DFT results

Calculations on CaSrNI [P-6m2] with GGA-PBEsol yield a calculated energy gap of 2.1 eV. With PBE0, we obtain for CaS3 [Aea2] (-2.25% biaxial strain in the (001) plane, other dimensions held) a calculated energy gap of 2.6 eV. Calculations on AlGa<sub>2</sub>BP<sub>4</sub> [P-42m] (lattice fixed to that of Ga<sub>2</sub>AlBAs<sub>4</sub>) with HSE yield a calculated energy gap of 1.5 eV. Calculations on Al<sub>2</sub>BN<sub>2</sub>P [Imm2] (lattice fixed to that of Ga<sub>2</sub>BN<sub>2</sub>P) with GGA-PBEsol yield a calculated energy gap of 0.8 eV. Calculations on CaAl2Se4 [Cccm] with HISS yield a calculated energy gap of 4.4 eV. Calculations on AgLi<sub>4</sub>NI<sub>2</sub> [Immm] with rev-vdW-DF2 yield a calculated energy gap of 1.2 eV. Calculations on the zinc lanthanum ruthenium germanide ZnLaRu<sub>2</sub>Ge<sub>2</sub> [P4mm] with r²SCAN+rVV10 yield a calculated energy gap of 0.0 eV. In the lab, unstrained Ru (hexagonal, P63/mmc) shows a band gap of 0 eV (a metal, no gap). Calculations on elemental ruthenium (Ru) (-1.5% strain applied along the [0001] axis) with HSE yield a calculated energy gap of 0.0 eV. Calculations on Al<sub>4</sub>Ag<sub>4</sub>S<sub>5</sub>O<sub>3</sub> [P1] with optB88-vdW yield a calculated energy gap of 0.8 eV. With HSE, we obtain for the W-Ru-Ni compound W<sub>2</sub>RuNi [Pmm2] (+2% strain applied along the [001] axis) a calculated energy gap of 0.0 eV. With HSE, we obtain for Zn2GeSiP4 [I-4] a calculated energy gap of 1.9 eV. Calculations on the Hf-Zr-Pb compound Hf<sub>3</sub>ZrPb<sub>8</sub> [Cm] with r²SCAN yield a calculated energy gap of 0.0 eV. With HSE, we obtain for the scandium sodium fluoride ScNaF<sub>4</sub> [P4/mmm] a calculated energy gap of 7.7 eV. With GGA-PBEsol, we obtain for barium tungsten oxide (BaWO<sub>4</sub>) [I4<sub>1</sub>/amd] a calculated energy gap of 4.5 eV. With WC, we obtain for rhombohedral InGaAl2N4 [R-3m] (-3% uniaxial strain along [0001]) a calculated energy gap of 2.1 eV. Experiment gives AgCNS (C2/c) a band gap of 3.4 eV (powder, nanostructure, diffuse reflectance). Calculations on AgCNS [Pnnm] (under biaxial strain of -0.75% in the (001) plane) with optB86b-vdW yield a calculated energy gap of 2.1 eV. Calculations on the Nb-Mo-Pt compound Nb<sub>2</sub>MoPt [Fm-3m] with LDA yield a calculated energy gap of 0.0 eV. Calculations on Mg<sub>4</sub>SeTe<sub>3</sub> [R3m] with TASK yield a calculated energy gap of 4.2 eV. In experiments on unstrained BN (h-BN, P63/mmc), the band gap is 6.1 eV. Calculations on w-boron nitride [P6<sub>3</sub>mc] ([1-100]–[11-20] shear strain: +2.25%) with GGA-PBEsol yield a calculated energy gap of 4.9 eV. With WC, we obtain for the cobalt hafnium zirconium germanide Co<sub>4</sub>HfZrGe<sub>4</sub> [Cmmm] a calculated energy gap of 0.0 eV. With r²SCAN, we obtain for CdZnAl4O8 [F-43m] a calculated energy gap of 3.9 eV. Calculations on Ra2SrBr6 [P-62m] with HSE yield a calculated energy gap of 4.8 eV. Calculations on the Ag-Cu-Ga compound AgCuGa<sub>2</sub> [I-4m2] with LDA yield a calculated energy gap of 0.0 eV. With HSE, we obtain for HfNbC2 [R3m] a calculated energy gap of 0.0 eV. Calculations on the silver magnesium bismuth oxide Ag<sub>3</sub>Mg<sub>2</sub>BiO<sub>6</sub> [C2/m] with HISS+SOC yield a calculated energy gap of 2.3 eV. With SCAN, we obtain for ZnGa3 [P-6m2] (on the lattice of ZnAl3) a calculated energy gap of 0.0 eV. Calculations on Ga4NAs2Sb [I-42m] (at 0.5 GPa) with HSE yield a calculated energy gap of 1.1 eV. Calculations on the Nb-Al compound NbAl [Fd-3m] with HSE12 yield a calculated energy gap of 0.0 eV. With LDA (VWN), we obtain for the Sr-Mg-Zn-Ga compound SrMgZn<sub>2</sub>Ga<sub>2</sub> [P-3m1] a calculated energy gap of 0.0 eV. With r²SCAN+D3(BJ), we obtain for V2B3 [Cmcm] (-1% biaxial strain in the (001) plane) a calculated energy gap of 0.0 eV. With OFR2, we obtain for Pb5Ge4Si3 [P3m1] a calculated energy gap of 0.0 eV. With TPSS, we obtain for the Ti-Pt-Al compound Ti<sub>2</sub>PtAl<sub>3</sub> [R-3m] a calculated energy gap of 0.0 eV.